MACE-MPA-0 (machine-learned potential) run on tetragonal Cl3CuNa2 (#139) finished: bulk modulus B0 = 25 GPa
SCAN run on tetragonal Br4Cl2Cs2S (#139) finished: theoretical minimum direct band gap = 1.968 eV
DFT (r2SCAN) run on sigma-phase AlTa2, [100] axis strained uniaxially by -0.5% finished: cell volume per atom = 16.9 Å³ per atom
hybrid DFT (HSE06) run on hexagonal AlTi5 (#189) finished: theoretical band gap Eg = 0.00 eV
r2SCAN+D3(BJ) run on monoclinic ordered Hf0.8Zr0.2S1.6Te0.4 (#12) finished: shortest Te–neighbor distance in the first coordination shell = 2.865 angstrom, largest Te–ligand distance in the first coordination shell = 2.871 angstrom
r2SCAN+D3(BJ) run on orthorhombic Nb2S8VW (#25) (remark: doubtful) finished: near-EF spin polarization = -28.26 %
DFT-PBEsol run on tetragonal AlCdZr2 (#123) (remark: without LO-TO splitting) finished: highest optical phonon frequency at Γ = 313 1/cm
DFT (r2SCAN) run on cubic SiV (#198) finished: mass density = 5.020 g/cm^3, mean nearest-neighbor separation = 2.377 angstrom, a = 4.711 angstrom, Si-site bond length averaged over the 13 nearest neighbours = 2.704 angstrom
DFT (r2SCAN) run on monoclinic Ge2IrNi (#11) finished: mass density = 11.60 g/cm^3, mean nearest-neighbor separation = 2.424 angstrom, a = 4.925 angstrom, unit-cell parameter b = 3.437 angstrom, unit-cell edge length c = 6.703 angstrom, β (conventional cell) = 91.68 degrees
hybrid DFT (HSE06) run on chalcopyrite ZnGeP2 (I-42d), -1.5% biaxial strain in the (110) plane finished: cell volume per atom = 19.7 Å³ per atom; vs lab value: unstrained ZnGeP2 (I-42d): volume = 20.05 Å³/atom (diffraction)
hybrid DFT (HSE06) run on orthorhombic Al6AsN3P2 (#25) finished: density of electronic states g(E) within roughly 0.4 eV on either side of the Fermi level = 0.105 states/eV per atom
DFT (r2SCAN) run on orthorhombic GaHf2Nb (#63) finished: mass density = 11.39 g/cm^3, mean nearest-neighbor separation = 2.851 angstrom, a = 6.372 angstrom, unit-cell parameter b = 9.779 angstrom, unit-cell edge length c = 4.862 angstrom, Ga-site bond length averaged over the 12 nearest neighbours = 3.004 angstrom
DFT (r2SCAN) run on rhombohedral Cr2HfN5Ti2 (#160), 30% unlike-species pairs, R3m ordering (remark: not the ground state) finished: net spin moment = 0.51 μ_B/atom
DFT (r2SCAN) run on tetragonal Co2HfSi2 (#139), [110] axis strained uniaxially by +2% finished: average Poisson strain = -0.444 %
hybrid DFT (HSE06) run on Co2AuAl4 (Imm2) finished: density of electronic states g(E) within roughly 0.2 eV on either side of the Fermi level = 0.292 states/eV per atom
DFT (r2SCAN) run on triclinic Cd2Pb2Se5Sn (#2), 60% unlike-species pairs, P-1 ordering (remark: doubtful: it includes the strain energy of another functional's geometry) finished: relative energy vs. C2/m ordering = -0.426 meV/atom